Calculated properties

Mn2Ag2AsS6 [C2] | HSE | density of states N(E) averaged over approximately EF ± 0.4 eV: 0.192 states/eV per atom | spin polarization ratio near the Fermi energy: 98.06 %
C20H14F4O4 [P-1], at 0.5 GPa | r²SCAN+D3(BJ) | softest optical mode frequency at q = 0 (negative if unstable): 38.56 cm-1
BaAu2Pb2 [P2_1/m] | r²SCAN+rVV10 | density of states N(E) averaged over approximately EF ± 0.2 eV: 0.445 states/eV per atom
CrRh2Sn [Fm-3m] | HSE (remark: doubtful: it includes the strain energy of another functional's geometry) | formation energy from the elements: -0.57 eV/atom
LiYbSe2 [R-3m] | GGA-PBEsol | me*: 0.38 m_e
MgSnP2O8 [C2/m] | r²SCAN-L | me*: 0.58 m_e
WSe2 [P-6m2], P = 1.5 GPa | HSEsol | calculated minimum vertical band gap: 1.974 eV; vs measured: WSe2 (2H, P63/mmc) at ambient pressure: smallest direct gap 1.71 eV (77 K, A exciton transition energy, exciton binding not added)
C10H2F4O2S [P-1], at 4 GPa | GW (G₀W₀@r²SCAN) | calculated minimum vertical band gap: 5.449 eV
UFeSn [P-62m] | PBEsol+SOC (remark: doubtful) | density of states N(E) averaged over approximately EF ± 0.2 eV: 1.582 states/eV per atom | maximum local spin moment: 1.428 μB | highest atom-resolved orbital moment mL in absolute value: 1.453 μB
Na2InGaTe4 [Amm2] | LAK | formation energy from the elements: -0.70 eV/atom
NaDyO2 [R-3m] | HSE | magnetic moment per atom: 1.25 μB per atom
InGaMgO4 [R3m], (0001) in-plane biaxial strain of -0.8% | revTPSS (remark: doubtful) | harmonic mean of the directional hole effective masses: 2.691 m_e
NaHSe [P4/nmm], at the lattice parameters of NaHS | HSE06+D3 | average nearest-neighbor distance ⟨dNN⟩: 1.927 angstrom | average distance from the Se site to its first coordination shell: 1.461 angstrom
Hf6SnBi2 [P-62m], P-62m ordering, 50% unlike pairs | PET-MAD-S 1.6 (machine-learned potential) | volume per atom: 22.8 Å³/atom
ordered VHfS2.5Se1.5 [Pm] | r²SCAN+D3(BJ) | density of states N(E) averaged over approximately EF ± 0.4 eV: 0.389 states/eV per atom | spin polarization ratio near the Fermi energy: 76.79 % | maximum local spin moment: 1.333 μB
Al4GeO4 [Cmc2_1] | r²SCAN0 | calculated minimum vertical band gap: 4.525 eV
L10 NiFe [P4/mmm], under uniaxial strain of +1.5% in the [100] direction | GGA-PBEsol (remark: not the ground state) | volume per atom: 10.7 Å³/atom; vs measured: unstrained NiFe (P4/mmm): volume 11.49 Å³/atom (diffraction)
ordered Sn0.25Ge0.125Si0.625 [Imm2] | r²SCAN | volume per atom: 23.9 Å³/atom
La2IrIn8 [P4/mmm], under uniaxial strain of +1% in the [110] direction | PET-MAD-S 1.6 (machine-learned potential) | E(ε) − E(0): 0.597 meV/atom | stress along the uniaxial loading direction (positive for tension): 0.789 GPa
SrHg5P4 [P-3m1] | HSEsol | calculated band gap: 0.00 eV
BaSbTe2F [P2_1/c] | r²SCAN+D3(BJ) | average distance from the Te site to its first coordination shell: 2.826 angstrom
ordered Ta0.5Nb0.5Pd2 [Cmmm] | BEEF-vdW | density of states N(E) averaged over approximately EF ± 0.2 eV: 0.685 states/eV per atom
ZnAl2SnN4 [Pm], (001) in-plane biaxial strain of -1% | PET-MAD-S 1.6 (machine-learned potential) | E(ε) − E(0): 2.662 meV/atom | mean biaxial stress (tension positive): -3.611 GPa
NiVO4 [Imma], (001) in-plane biaxial strain of +1.2% | r²SCAN | maximum local spin moment: 0.903 μB | E(ε) − E(0): 4.529 meV/atom | mean biaxial stress (tension positive): 6.425 GPa